With r2SCAN, we obtain for ZrRuCoGa (F-43m) an energy of formation of -0.51 eV/atom.
With PBEsol, we obtain for Ti4Nb4Rh (I4/mmm) (remark: doubtful: the cell is unstable against strain in DFT) an elastic constant C11 of 234.8 GPa, an elastic constant C12 of 107.1 GPa, an elastic constant C13 of 130.0 GPa, an elastic constant C33 of 219.0 GPa and an elastic constant C44 of 18.41 GPa.
Calculations on the neutral point defect Va_Mo in Ti2TaMoSi4 (Pmm2) (32-atom cell, from the pure elements) with WC (remark: doubtful: it includes the strain energy of another functional's geometry) yield a defect formation energy of 2.18 eV.
Calculations on the (010) surface of Ba2Se3 (P-1) (14.7 Å film) with TASK yield an electron affinity of 0.98 eV.
With SevenNet-l3i5 (machine-learned potential), we obtain for a neutral Ni-on-Cu antisite in Mg2NiCu3 (R-3m) (24-atom cell, from the pure elements) a defect formation energy of -0.17 eV.
With TM, we obtain for a (10-10)-oriented surface of Mg3Ir2PtIn3 (P-62m) (6.6 Å film) a work function of 4.24 eV.
Calculations on the point defect Au_Ir in D019 WIr3 (1 in 18) with LDA yield a density of states within about 0.4 eV of the Fermi level of 0.615 states/eV per atom.
Calculations on the point defect Mn_Sb (site 2 of 2) in GeSb2Te4 (R3m) (1 in 8) with PBEsol+DMFT yield a largest lasting moment of a d shell in the paramagnet of 4.750 μB and a largest instantaneous moment of a d shell of 4.778 μB.
With r2SCAN+rVV10, we obtain for the point defect Ir_Hf in 1T-HfTe2 (1 in 9) a substitution energy of 2.83 eV.
With mBEEF, we obtain for a (001)-oriented surface of Mg2Y (I4_1/amd) (13.8 Å film) a work function of 3.06 eV.
Calculations on Y5Ir2In4 (Pbam) with vdW-DF2 yield a density of states within about 0.4 eV of the Fermi level of 0.597 states/eV per atom.
Experiment gives ZrCoBi (F-43m) a Poisson's ratio of 0.278 (polycrystal, 295 K, ultrasonic speeds of sound). With MACE-MPA-0 (machine-learned potential), we obtain for ZrCoBi (F-43m) a shear modulus (Hill average) of 66.86 GPa, a Young's modulus (Hill average) of 174.7 GPa, an elastic constant C11 of 265.5 GPa, an elastic constant C12 of 92.62 GPa, an elastic constant C44 of 56.27 GPa and a Poisson's ratio (Hill average) of 0.306.
With PBEsol, we obtain for Rb2GeClBr3 (Immm) a mean electron mass of 0.16 m_e.
Calculations on Bi substituting for Mo (next to 2 S and 4 Te) in TiMo3S2Te6 (Pm) (1 in 6) with SOGGA11 (remark: doubtful: it includes the strain energy of another functional's geometry) yield a substitution energy of 3.54 eV.
With HSE06, we obtain for the neutral point defect B_i in Fe8Zn (I4/mmm) (27-atom cell) (remark: doubtful) a net spin moment of the cell of 64.58 μB.
With r2SCAN, we obtain for Re substituting for W (next to 3 Mo, 2 Nb and 3 W) in Nb2W5Mo5 (C2/m) (6.67% Re) a lattice constant a of 9.550 Å, a lattice constant b of 4.492 Å, a lattice constant c of 9.526 Å, a mean distance from the doped site to its 8 nearest neighbours of 2.741 Å and a change in volume per atom of -0.165 %.
With r2SCAN, we obtain for the (11-20) surface of ZnReF6 (R-3) (7.8 Å film) a largest spin moment on one atom of 1.759 μB.
Calculations on a (010)-oriented surface of Hg2ZnSeTe2 (Cm) (4.4 Å film) with MS1 yield an electron affinity of 3.66 eV.
With HISS, we obtain for a (10-10)-oriented surface of CsK2At3 (P-3m1) (18.1 Å film) an electron affinity of 2.00 eV.
With r2SCAN+D3(BJ)-ATM, we obtain for the (100) surface of InTaO4 (Cmmm) (13.5 Å film) an electron affinity of 6.12 eV.
With PBEsol, we obtain for the point defect Mg_Sc (site 1 of 3) in Sc3ZrGe2C2 (P3m1) (1 in 12) (remark: doubtful) a substitution energy of 2.18 eV.
With PBEsol, we obtain for the point defect Pd_In in φ-AgIn2 (1 in 16) a density of states within about 0.4 eV of the Fermi level of 0.381 states/eV per atom.
With optB88-vdW, we obtain for Yb9Si13Ge2 (R3) (far pair) (remark: doubtful) a density of states within about 0.4 eV of the Fermi level of 0.386 states/eV per atom.
With r2SCAN, we obtain for a (001)-oriented surface of Ni2PtF8 (C2/m) (4.2 Å film) (remark: not the ground state) a net moment of 0.36 μB/atom.
Calculations on the neutral point defect Sb_Ag in V3Ag2SbS6 (P-62m) (36-atom cell) with HSE06 yield a density of states within about 0.4 eV of the Fermi level of 0.310 states/eV per atom.
Calculations on FeAs4 (C2/m) with PBEsol yield a lowest optical phonon at the zone centre (negative if imaginary) of 111.2 cm⁻¹.
With r2SCAN, we obtain for a (001)-oriented surface of NaCl-type NdP (8.7 Å film) a calculated band gap of 0.00 eV.
Calculations on Sr2SnO4 (Cmce) with LDA (remark: doubtful: it includes the strain energy of another functional's geometry) yield an energy of formation of -2.75 eV/atom.
Calculations on a (100)-oriented surface of VGeSb (P4/nmm) (5.4 Å film) with PBEsol yield a net moment of 0.36 μB/atom.
Calculations on a (10-10)-oriented surface of MgLaIr2Ge2 (P-3m1) (15.0 Å film) with rMS-RPBEl yield a work function of 4.43 eV.
Calculations on a (001)-oriented surface of SrLaCo (Cmcm) (5.9 Å film) with r2SCAN yield a work function of 2.43 eV.
Calculations on RuPtNi2Al2 (P4mm) with PET-OMat-S (machine-learned potential) yield an energy of formation of -0.42 eV/atom.